Computed values

Crystal & Space group & Case & Functional & Remark & Result & experiment \\
\hline
AlNbO$_{4}$ & P2$_{1}$/c & - & PW91 & - & calculated E$_{g}$ 1.67 eV & - \\
Bi$_{2}$SeTe$_{2}$ & - & ultrathin sheet & HSE06 hybrid DFT & doubtful & ionization potential (IP) 6.33 eV & - \\
VNbO$_{4}$ & Cmmm & - & DFT (PBE) & - & cell volume per atom 11.2 A^3/atom & - \\
VAlO$_{3}$ & R-3 & -4.5% biaxial strain in the (0001) plane, other dimensions held & MACE-MPA-0 (machine-learned potential) & - & energy relative to the unstrained structure 76.16 meV per atom; mean in-plane normal stress in the tension-positive convention -30.97 GPa & - \\
B2 NiTi & Pm-3m & - & MEAM (force field) & - & cell volume per atom 13.5 A^3/atom & NiTi (P21/m): volume 13.70 Å³/atom (diffraction) \\
BiCuSeO & P4/nmm & at 16 GPa & r2SCAN meta-GGA & - & calculated smallest direct gap 1.278 eV & - \\
ScRuGe & P-62m & -3.6% biaxial strain in the (0001) plane & r2SCAN meta-GGA & doubtful & DOS within ~0.2 eV of E$_{F}$ 0.445 states/eV per atom & - \\
CrAl$_{3}$O$_{6}$ & R3 & at 3 GPa & SCAN & doubtful & reciprocal of the direction-averaged inverse hole effective mass 4.956 mₑ & - \\
SiGe & Imm2 & - & HSE06 hybrid DFT & - & calculated smallest direct gap 1.796 eV & - \\
SbS$_{2}$ & C2/c & - & HSE06 hybrid DFT & - & calculated smallest direct gap 1.308 eV & - \\
TaTi$_{2}$CoSi$_{4}$ & Pmmm & - & DFT (PBE) & - & cell volume per atom 14.2 A^3/atom & - \\
NiO & - & sheet, on the lattice of CuO & HSE06 hybrid DFT & doubtful: this k-mesh is coarse for a metal & E$_{vac}$ − E$_{F}$ 5.16 eV & - \\